Formula & Symmetry & System & Theory & Remark & Result & experiment \\
\hline
HfSn$_2$O$_6$ & No. 164 & - & GGA-PBEsol & - & D$_{calc}$ 8.700 g/cc; mean nearest-neighbor separation 2.175 Å; a 3.527 Å; unit-cell parameter c 9.069 Å; ⟨d⟩ from the Sn site to its 8 NNs 2.202 Å & - \\
Ge2HfSnO6 & P4/m & - & GGA-PBEsol & - & ΔH$_f$ -1.76 eV per atom & - \\
VCoSi & F-43m & - & GGA-PBE & - & V/N 13.2 Å3/atom & VCoSi (Pnma): volume = 12.23 Å³/atom (293 K, diffraction) \\
CaF$_2$ (calcium difluoride) & No. 225 & - & PET-OMAD-S (machine-learned potential) & - & V/N 13.3 Å3/atom & volume = 13.59 Å³/atom (298 K, diffraction) \\
wurtzite AlP & P63mc & - & HSE06@PBE & - & calculated band gap 2.69 eV & AlP (phase not stated): band gap = 2.5 eV (rounded value) \\
ordered Ga$_{0.5}$Al$_{0.5}$N & No. 8 & +1% (100) biaxial strain & GGA-PBEsol & - & V/N 11.0 Å3/atom & - \\
InGa$_3$P$_2$As$_2$ & No. 25 & +1% (001) biaxial strain & PBE0@PBE & - & calculated band gap 2.06 eV & - \\
Pt$_3$CoSi$_4$ & No. 11 & +3% (010) biaxial strain, out-of-plane dimension fixed & GGA-PBEsol & - & mean nearest-neighbor separation 2.388 Å; d$_{min}$(Si–first shell) 2.337 Å; distance from silicon to the furthest atom in its first coordination sphere 3.110 Å & - \\
Zn$_2$Ga$_2$Se$_5$ & No. 164 & - & PBE+D3(BJ) & - & ΔH$_f$ -0.44 eV per atom & - \\
ScCu$_2$InO$_4$ & No. 12 & -1.5% axial strain in the [001] direction & r²SCAN & - & electron band mass 0.53 mₑ & - \\
TaNbVN3 & P3m1 & +3.6% biaxial strain in the (0001) plane, other dimensions held & PW91 & doubtful & density of states N(E) averaged over approximately E$_F$ ± 0.2 eV 0.160 states/eV per atom & - \\
Cr$_2$I$_2$ClBr$_3$ & - & two-dimensional crystal, biaxial in-plane strain ε = +0.5% & r²SCAN & - & largest local spin magnetic moment μ$_{spin}$ 3.096 μ_B; E$_{strained}$ − E$_{unstrained}$ 0.251 meV atom⁻¹; average in-plane stress (tensile positive) 0.216 N/m & - \\